| Compound | Symmetry | Case | Theory | Remark | Result | observed |
|---|---|---|---|---|---|---|
| SrTa4O11 | P6_322, No. 182 | (11-20) surface plane | band alignment in G0W0 (on r²SCAN's bands) | about 1.1 eV less on a face of like energy | G₀W₀ ionisation potential (IP) 9.14 eV; G0W0 electron affinity of the most stable surface 3.67 eV | - |
| Pb3O4 | P42/mbc | (110) surface | band alignment in G0W0 (on r²SCAN's bands) | - | G₀W₀ ionisation potential (IP) 5.86 eV; G0W0 electron affinity of the most stable surface 3.35 eV | - |
| BiSc3S6 | P21/m | (20-1) surface | band alignment in G0W0 (on r²SCAN's bands) | about 0.8 eV more on a face of like energy | G₀W₀ ionisation potential (IP) 6.51 eV; G0W0 electron affinity of the most stable surface 3.77 eV | - |
| ilmenite-type calcium stannate | - | (0001) surface plane | G₀W₀@r²SCAN, with the vacuum from r²SCAN | - | G₀W₀ ionisation potential (IP) 5.82 eV; E_vac − E_CBM (G_0W_0) 0.35 eV | CaSnO3 (Pnma): ionisation energy = 8.207 eV (film, 17 nm, in situ UPS) |
| B3 aluminum arsenide | - | (110) surface plane | band alignment in G0W0 (on r²SCAN's bands) | - | G₀W₀ ionisation potential (IP) 6.36 eV; G0W0 electron affinity of the most stable surface 3.92 eV | AlAs (F-43m): ionisation energy = 6 eV; AlAs (zincblende, F-43m): electron affinity = 3.5 eV (298 K) |
| Nb2SbO6F | Imma, No. 74 | (010) surface plane | band alignment in G0W0 (on r²SCAN's bands) | a learned potential puts a cut that couldn't be used 0.26 J/m² lower; the crystal distorts in a learned potential | G₀W₀ ionisation potential (IP) 8.36 eV; E_vac − E_CBM (G_0W_0) 5.16 eV; G0W0 driving force for photocatalytic hydrogen evolution at pH 7 -1.13 eV; G0W0 driving force for oxygen evolution at pH 7 3.11 eV; limiting overpotential available for splitting neutral water at the most stable facet from one-shot GW -1.13 eV | - |
| TlErTe2 | R-3m, No. 166 | (10-14) surface plane | band alignment in G0W0 (on r²SCAN's bands) | 4f levels left out | G₀W₀ ionisation potential (IP) 4.72 eV; E_vac − E_CBM (G_0W_0) 3.27 eV | - |
| tetragonal double perovskite Sr2CaWO6 | - | (110) surface plane | G₀W₀@r²SCAN, with the vacuum from r²SCAN | from the mean of two faces 0.9 eV apart; about 1.1 eV more on a face of like energy; the crystal distorts in a learned potential | G₀W₀ ionisation potential (IP) 6.70 eV; E_vac − E_CBM (G_0W_0) 1.60 eV | - |
| Sn2SiS6 | Ibam, No. 72 | (011) surface plane | band alignment in G0W0 (on r²SCAN's bands) | the crystal distorts in a learned potential | G₀W₀ ionisation potential (IP) 7.58 eV; E_vac − E_CBM (G_0W_0) 4.38 eV; G0W0 valence band offset (hole barrier) from rutile TiO2 -0.59 eV; minimum band offset relative to rutile TiO2 (G0W0) -0.59 eV; G₀W₀ CBM of the lowest-energy facet referenced to the CBM of rutile TiO2 0.41 eV | - |
| Cd4BeTe5 | I-4m2 | (1110) surface | band alignment in G0W0 (on r²SCAN's bands) | - | G₀W₀ ionisation potential (IP) 6.18 eV; G0W0 electron affinity of the most stable surface 4.10 eV | - |
| calcium metatantalate | Pm-3, No. 200 | (100) surface plane | band alignment in G0W0 (on r²SCAN's bands) | the crystal distorts in a learned potential | G₀W₀ ionisation potential (IP) 8.13 eV; G0W0 electron affinity of the most stable surface 3.72 eV | - |
| rhombohedral Bi2Se3 | R-3m | (0001) surface | band alignment in G0W0 (on r²SCAN's bands) | - | G₀W₀ ionisation potential (IP) 6.31 eV; G0W0 electron affinity of the most stable surface 5.40 eV | - |
| ordered SiTe0.25S0.75 | Pmn2_1, No. 31 | (100) surface plane | band alignment in G0W0 (on r²SCAN's bands) | - | G₀W₀ ionisation potential (IP) 5.11 eV; G0W0 electron affinity of the most stable surface 4.69 eV | - |
| Cs2SiAs2 | Ibam, No. 72 | (001) surface plane, atoms: as cut | band alignment in G0W0 (on r²SCAN's bands) | - | G₀W₀ ionisation potential (IP) 4.60 eV; E_vac − E_CBM (G_0W_0) 2.34 eV | - |
| Sr2MgWO6 | I4/m | (001) surface | band alignment in G0W0 (on r²SCAN's bands) | from the mean of two faces 1.6 eV apart | G₀W₀ ionisation potential (IP) 6.73 eV; E_vac − E_CBM (G_0W_0) 1.65 eV | - |
| Rb2CdSiSe4 | I-42m | (110) surface | band alignment in G0W0 (on r²SCAN's bands) | about 2.4 eV more on a face of like energy | G₀W₀ ionisation potential (IP) 4.64 eV; E_vac − E_CBM (G_0W_0) 0.53 eV; G0W0 driving force for oxygen evolution at pH 7 -0.62 eV | - |
| perovskite NaSbO3 | Pnma | (100) surface | band alignment in G0W0 (on r²SCAN's bands) | about 1.5 eV less on a face of like energy | G₀W₀ ionisation potential (IP) 8.47 eV; E_vac − E_CBM (G_0W_0) 4.71 eV; G0W0 valence band offset (hole barrier) from rutile TiO2 0.30 eV | - |
| Ge2SiSe6 | C2/c, No. 15 | (10-1) surface plane | band alignment in G0W0 (on r²SCAN's bands) | about 0.4 eV less on a face of like energy | G₀W₀ ionisation potential (IP) 7.12 eV; E_vac − E_CBM (G_0W_0) 4.56 eV; G0W0 valence band offset (hole barrier) from rutile TiO2 -1.05 eV; minimum band offset relative to rutile TiO2 (G0W0) -1.05 eV | - |
| Pb3Ti2O7 | I4/mmm, No. 139 | (100) surface plane, against: Si | band alignment in G0W0 (on r²SCAN's bands) | the crystal distorts in a learned potential | G₀W₀ ionisation potential (IP) 5.50 eV; E_vac − E_CBM (G_0W_0) 2.67 eV; conduction band discontinuity ΔEc relative to Si from one-shot GW 1.95 eV; hole injection barrier from Si (G0W0) -0.43 eV; lowest carrier injection barrier from silicon in single-shot GW -0.43 eV | - |
| orthorhombic perovskite scandium aluminate | - | (121) surface plane | band alignment in G0W0 (on r²SCAN's bands) | about 0.5 eV less on a face of like energy | G₀W₀ ionisation potential (IP) 9.02 eV; G0W0 electron affinity of the most stable surface 1.31 eV | - |
| Sc4C3 | I-43d, No. 220 | (100) surface plane, atoms: as cut | band alignment in G0W0 (on r²SCAN's bands) | - | G₀W₀ ionisation potential (IP) 4.18 eV; E_vac − E_CBM (G_0W_0) 3.19 eV | - |
| BiSb3Te6 | Pmc2_1, No. 26 | (001) surface plane | band alignment in G0W0 (on r²SCAN's bands) | from the mean of two unlike faces; the crystal distorts in a learned potential | G₀W₀ ionisation potential (IP) 5.33 eV; G0W0 electron affinity of the most stable surface 4.41 eV | - |
| cubic BaSnO3 | Pm-3m | (100) surface, against: InP | G₀W₀@r²SCAN, with the vacuum from r²SCAN | from the mean of two faces 2.0 eV apart | G₀W₀ ionisation potential (IP) 6.22 eV; E_vac − E_CBM (G_0W_0) 3.25 eV | BaSnO3 (Pm-3m): ionisation energy = 7.01 eV, electron affinity = 3.91 eV |
| KAlTe2 | I4/mcm, No. 140 | (110) surface plane | band alignment in G0W0 (on r²SCAN's bands) | about 2.2 eV more on a face of like energy | G₀W₀ ionisation potential (IP) 4.41 eV; E_vac − E_CBM (G_0W_0) 1.33 eV; G0W0 driving force for oxygen evolution at pH 7 -0.85 eV | - |